{"formula": "SbGaO3", "sg": "No. 62", "xc": "MS-PBEl", "median energy of the optical transitions [eV]": 6.010}
{"formula": "BaNi2Ga5", "sg": "No. 71", "xc": "SevenNet-l3i5 (machine-learned potential)", "remark": "without LO-TO splitting", "highest zone-center phonon [cm-1]": 286}
{"formula": "Ca2CdO3", "sg": "No. 164", "case": "on the lattice of Ca2MgO3", "xc": "DFT-HSE06", "computed band gap [eV]": 4.4}
{"formula": "PbTa2O6", "sg": "P4/mmm", "xc": "DFT-r2SCAN", "remark": "doubtful", "hole mass (harmonic mean over directions) [m_e]": 1.037}
{"formula": "M'-ErTaO4", "xc": "PET-OMat-S (machine-learned potential)", "volume [Å³/atom]": 12, "experiment": "volume 12.17 Å³/atom (diffraction)"}
{"formula": "BaLa5Se8", "sg": "I-4", "xc": "DFT-HSE06", "density of states within about 0.4 eV of the Fermi level [states/eV per atom]": 0.491}
{"formula": "Ba2SrS3", "sg": "No. 164", "xc": "PBEsol+D3(BJ)", "formation energy [eV/atom]": -2.5}
{"formula": "BiP", "sg": "C2/m", "case": "at 0.5 GPa", "xc": "DFT-HSE06", "density of states within about 0.2 eV of the Fermi level [states/eV per atom]": 0.176}
{"formula": "Mo4Ag", "sg": "No. 87", "xc": "SevenNet-l3i5 (machine-learned potential)", "volume [Å³/atom]": 16}
{"formula": "baddeleyite-type TiO2", "case": "+3% uniaxial strain along [010]", "xc": "GLLB-SC", "electron effective mass [m_e]": 1.87, "experiment": "unstrained TiO2 (anatase, I41/amd): electron mass 1 m_e (single crystal)"}
{"formula": "ordered WGe0.75Si1.25", "sg": "No. 8", "case": "+2.4% biaxial strain in the (010) plane", "xc": "DFT (LDA)", "density of states within about 0.4 eV of the Fermi level [states/eV per atom]": 0.210}
{"formula": "ZrTi2Pt2NiGe3", "sg": "No. 8", "xc": "DFT-r2SCAN", "volume [Å³/atom]": 17}